Simulation summary

- HfPtS8TiZr (space group P2/m): SCAN directionally averaged hole effective mass (harmonic mean) 0.439 m_e, median of the energy distribution of optical transitions 3.492 eV
- MgCdPt4Ga2 (space group Cmmm): LDA (remark: doubtful: it includes the strain energy of another functional's geometry) ΔHf -0.57 eV atom⁻¹
- Cd2Mg5S7 (space group R3m): HSE06 (remark: doubtful: it includes the strain energy of another functional's geometry) ΔHf -1.32 eV atom⁻¹
- Ba2IrO4 (space group I4/mmm): rVV10 electronic density of states near the Fermi level (within about 0.2 eV) 0.534 states/eV per atom
- BMg2Pd6 (space group Fm-3m): mBEEF atomic volume 14.3 Å³ per atom
- HfZrPdS6 (space group P1): WC calculated VBM–CBM gap 0.67 eV
- NiSe2 (space group C2/m): r2SCAN atomic volume 17.9 Å³ per atom; vs observed: NiSe2 (Pa-3): volume 17.67 Å³/atom (diffraction)
- CoV11 (space group Immm), -2.4% [001] uniaxial strain: PBEsol calculated VBM–CBM gap 0.00 eV
- Al8Fe4La (space group I4/mmm), under biaxial strain of -0.75% in the (001) plane: r2SCAN+rVV10 magnetic moment 0.56 μB/atom
- CoPt12Rh3 (space group P4/mmm): PBEsol ΔHf -0.02 eV atom⁻¹
- MoNi2Te6 (space group C2/m): rVV10 (remark: not the ground state) near-EF spin polarization -9.82 %
- CaMgSb (space group I4/mmm), -1% [001] uniaxial strain: r2SCAN atomic volume 26.6 Å³ per atom
- AgAuSiTe4Zn (space group I-4): HSE06 atomic volume 29.7 Å³ per atom
- 6R-TaSe2 (space group R3m), +1% biaxial strain in the (0001) plane: r2SCAN+D3(BJ) atomic volume 22.2 Å³ per atom; vs observed: unstrained TaSe2 (P63/mmc): volume 21.75 Å³/atom (diffraction)
- rutile magnesium difluoride (space group P42/mnm), under biaxial strain of -1% in the (001) plane: r2SCAN (remark: without LO-TO splitting) maximum zone-center phonon frequency (no LO-TO splitting) 539 1/cm; vs observed: unstrained MgF2 (rutile, P42/mnm): highest zone-centre phonon 511.2 cm⁻¹ (single crystal, 300 K, Raman spectroscopy)
- ordered Sn0.375Ge0.25Si0.375 (space group P3m1), under an applied pressure of 2 GPa: PBEsol atomic volume 24.9 Å³ per atom
- Al3As2InP2 (space group P3m1), -1% [11-20] uniaxial strain: OFR2 directionally averaged hole effective mass (harmonic mean) 0.345 m_e, strain energy per atom 0.844 meV atom⁻¹, tension-positive uniaxial stress -1.097 GPa
- In2Ga3Al3As8 (space group P3m1), P3m1 order with 0% unlike pairs: PBEsol atomic volume 24.1 Å³ per atom
- C2N4O4S3 (space group C2/c), -1% biaxial strain in the (001) plane: rVV10 atomic volume 14.6 Å³ per atom; vs observed: unstrained C2N4O4S3 (C2/c): volume 15.61 Å³/atom (293 K, diffraction)
- Al2Au6IrNi3 (space group P3m1): r2SCAN+rVV10 calculated VBM–CBM gap 0.00 eV
- LiIrSe2 (space group P-3m1), at 4 GPa: PBEsol calculated VBM–CBM gap 0.60 eV
- BrCl3CrO (space group P1): PBEsol+DMFT largest lasting magnetic moment of any d shell in the paramagnetic regime 0.610 μ_B, max. instantaneous d moment 1.881 μ_B
- Mo3Ta3W2 (space group Pmmm): PBEsol reflectance R at λ = 589 nm 53.29 %, index of refraction at 193 nm 1.048
- cobalt digermanide (space group C2/m), (001)-plane biaxial strain: +3%, cell clamped out of plane: LDA electronic density of states near the Fermi level (within about 0.2 eV) 0.582 states/eV per atom